Calculated properties

* La2OsAl3 (R-3m): r2SCAN meta-GGA formation energy -0.4 eV/atom
* B2 AuCd (Pm-3m): r2SCAN meta-GGA mean atomic volume 19 Å3/atom; vs observed: volume 18.30 Å³/atom (diffraction)
* CoNiBeSi (P4/nmm): r2SCAN meta-GGA shear modulus 110 GPa, E 283 GPa
* La2Zn (I4/mcm): r2SCAN meta-GGA crystallographic density Dx 6.67 g/cm^3, energy relative to competing phases 58 meV/atom, cohesive energy (E_coh) 3.29 eV/atom, Fermi-level density of states 1.02 per eV per atom
* ordered Hg0.5Cd0.5I2 (P-4m2): r2SCAN meta-GGA electron effective mass m* 0.29 m_0
* MnMoN2 (P63/mmc): r2SCAN meta-GGA magnetic moment 0.0 μB per atom
* AgCuSb2S4 (Pmn21): DD-r²SCANH with spin-orbit coupling difference between the lowest direct and fundamental band gaps (E_dir − Eg) in DD-r2SCANH 0.03 eV
* SrLuAu4 (P4/mmm): r2SCAN meta-GGA theoretical VBM–CBM gap 0.0 eV